Simulation summary

tetragonal CdHg<sub>4</sub>Se<sub>5</sub> in I-4, no. 82, -3% biaxial strain in the (001) plane by PET-MAD-S 1.6+D3(BJ) (machine-learned potential) → volume per atom 28.6 Å³ per atom
CoPt7 in Fm-3m, -1% biaxial strain in the (001) plane by HSE06 (remark: doubtful) → volume per atom 14.8 Å³ per atom
monoclinic Ba<sub>4</sub>CoAu in C2/m, no. 12 by r2SCAN → volume per atom 45.5 Å³ per atom
orthorhombic tantalum phosphide in Cmcm, no. 63, -1% biaxial strain in the (001) plane by PBEsol → volume per atom 14.7 Å³ per atom
rhombohedral Sr<sub>2</sub>SbTaO<sub>6</sub> in R-3, no. 148, at 6 GPa by PBEsol → volume per atom 13.6 Å³ per atom
LaRuGeSi in P21/m by vdW-DF3-opt1 → volume per atom 19.5 Å³ per atom
monoclinic Ba<sub>2</sub>BiPO<sub>2</sub>Te<sub>3</sub> in Cm, no. 8 by PBEsol → volume per atom 27.4 Å³ per atom
tetragonal MnFeCo<sub>3</sub>Ni<sub>3</sub> in P4mm, no. 99, +1.2% biaxial strain in the (001) plane by MEAM (force field) → volume per atom 11.3 Å³ per atom
B4N2PAs in P3m1 by MS-PBEl → volume per atom 9.4 Å³ per atom
tetragonal VNi in P4/mmm, no. 123, -0.5% uniaxial strain along [001] by PBEsol → volume per atom 11.4 Å³ per atom
LuMn2Sn2 in I4/mmm by r2SCAN (remark: not the ground state) → volume per atom 21.9 Å³ per atom
monoclinic copper cadmium germanium selenide in C2, no. 5 by SevenNet-l3i5 (machine-learned potential) → volume per atom 24.0 Å³ per atom
monoclinic Rh<sub>6</sub>PdCu in C2/m, no. 12, C2/m order with 50% unlike pairs by PBEsol → volume per atom 13.4 Å³ per atom
rhombohedral CaS<sub>2</sub>C<sub>2</sub>O<sub>6</sub>F<sub>6</sub> in R-3, no. 148, +2.4% biaxial strain in the (0001) plane by rev-vdW-DF2 (remark: doubtful: the pseudopotential, basis or grid may have caused an error) → volume per atom 15.3 Å³ per atom
Zr8Ir5RhMn2 in Cm by PET-OMat-S (machine-learned potential) → volume per atom 18.5 Å³ per atom
tetragonal Ta<sub>8</sub>Co<sub>2</sub>AlGa in P422, no. 89, -2% biaxial strain in the (001) plane by HSE06 → volume per atom 15.8 Å³ per atom
In5GaAlN7 in R3m, -1.5% uniaxial strain along [0001] by PBEsol → volume per atom 11.4 Å³ per atom
tetragonal Ba<sub>2</sub>GaO<sub>3</sub>Br in P4/nmm, no. 129 by MS1 → volume per atom 19.6 Å³ per atom
BaScRhO6 in P-31c, -2% biaxial strain in the (0001) plane by PBEsol (remark: doubtful) → volume per atom 15.1 Å³ per atom
orthorhombic La<sub>2</sub>PtCuAl<sub>4</sub> in Amm2, no. 38 by HSEsol → volume per atom 20.4 Å³ per atom
tetragonal YCo<sub>2</sub>Si<sub>2</sub> in I4/mmm, no. 139, at 20 GPa by AM05 → volume per atom 12.8 Å³ per atom
trigonal Sc<sub>6</sub>Sn<sub>2</sub>S in P-3m1, no. 164 by r2SCAN → volume per atom 22.0 Å³ per atom
C40 CrSi2 in P6222, +0.5% uniaxial strain along [0001] by SevenNet-l3i5 (machine-learned potential) → volume per atom 11.9 Å³ per atom; vs observed: unstrained CrSi2 (P6422): volume = 12.02 Å³/atom (diffraction)
monoclinic GaAl<sub>3</sub>P<sub>3</sub>As in Pm, no. 6 by PBEsol → volume per atom 21.0 Å³ per atom